First-principles data

Formula & Symmetry & Case & Functional & Result & expt. \\
\hline
InGaTiO5 & P-1 & - & r²SCAN+U & formation energy -2.5 eV per atom & - \\
SrNbWO6 & No. 62 & - & r2SCAN meta-GGA & volume 13 Å³ per atom & - \\
V9In2Bi & P-3c1 & double counting: fixed, bands: pbesol, kelvin: 600 & PBEsol+DMFT at 600 K with a fixed double counting, paramagnetic & paramagnet's gap by DMFT 0.0 eV; mass enhancement by DMFT 1.58; electronic heat capacity coefficient γ by DMFT, per formula unit 81.2 mJ/(mol K²); paramagnet's largest lasting local moment along one axis by DMFT 0.62 μB; largest instantaneous local moment along one axis by DMFT 2.07 μB & - \\
MgSiO2(CO3) & Pc & - & r²SCAN+rVV10 & theoretical least direct gap 5.91 eV & - \\
V2Mn2C3 & No. 166 & double counting: fixed, bands: r2scan, kelvin: 600 & r²SCAN+DMFT at 600 K with a fixed double counting & magnetic ions' share of the states at the poorer edge of the gap by DMFT, taken as 0 if there is no gap or a wide band sets it 0.00 % & - \\
Sr5P2O2 & No. 57 & - & r2SCAN meta-GGA & magnetic moment 0.0 μB per atom & - \\
Ca3LaMn2Ge2O12 & No. 2 & - & r2SCAN meta-GGA & magnetic moment 0.3 μB per atom & - \\
bismuth manganite & No. 146 & - & r²SCAN+U & largest atomic moment 3.84 μB; magnetisation 0.75 T; size of the spin polarisation at Fermi level 100 %; lead of parallel spins over the best other order 86 meV per magnetic atom & BiMnO3 (monoclinic distorted perovskite, C2/c): saturation moment per atom 0.784 μB (magnetization); BiMnO3 (monoclinic perovskite, C2): ordered moment 3.2 μB (for Mn, 20 K, neutron powder diffraction) \\
AuHfTiO5 & No. 2 & - & HSE06 hybrid DFT & volume 13 Å³ per atom & - \\
DyCrWO6 & No. 33 & - & r²SCAN+U & volume 11 Å³ per atom & - \\
SrNi4O8 & No. 166 & - & r²SCAN+U & theoretical least direct gap 0.52 eV & - \\
In3NbS6 & No. 11 & - & r²SCAN+rVV10 & magnetic moment 0.0 μB per atom & - \\
NaMn2P2 & No. 139 & - & r2SCAN meta-GGA & largest atomic moment 3.41 μB; magnetisation 0.00 T; size of the spin polarisation at Fermi level 0.00 %; lead of parallel spins over the best other order -297 meV per magnetic atom & - \\
Th3SeS2 & No. 164 & - & DFT-LDA & volume 23 Å³ per atom & - \\
Sr3Nb2O8 & No. 166 & - & r²SCANh & theoretical least direct gap 5.82 eV; density 4.72 g/cm³; energy above competing phases 65 meV/atom & - \\
(11-20) cesium acetylide surface & No. 189 & - & r2SCAN meta-GGA & surface energy 0.2 J/m² & - \\
TiMo6Co & R-3m & - & r2SCAN meta-GGA & largest atomic moment 1.71 μB; magnetisation 0.16 T; size of the spin polarisation at Fermi level 7 %; lead of parallel spins over the best other order 46 meV per magnetic atom & - \\
Ti4CrFeC4H2 & No. 99 & - & r2SCAN meta-GGA & bulk modulus 172 GPa & - \\
Li3Nb3Mo4B20 & No. 71 & - & r2SCAN meta-GGA & formation energy -0.6 eV per atom & - \\
V2Au3P3 & No. 12 & - & r²SCAN+rVV10 & formation energy -0.4 eV per atom & - \\
Ba4CaScRuMoO12 & No. 59 & - & r²SCAN+U+rVV10 & formation energy -2.9 eV per atom & - \\
SrCaWO5 & No. 19 & - & r2SCAN meta-GGA & theoretical least direct gap 3.78 eV & - \\
TiV5Ga2 & Pmmm & - & r2SCAN meta-GGA & largest atomic moment 1.44 μB; magnetisation 0.00 T; size of the spin polarisation at Fermi level 0.00 %; lead of parallel spins over the best other order -46.3 meV per magnetic atom & - \\
RhGa3P2 & Cmc21 & no spin & r²SCAN+rVV10 & formation energy -0.5 eV per atom & - \\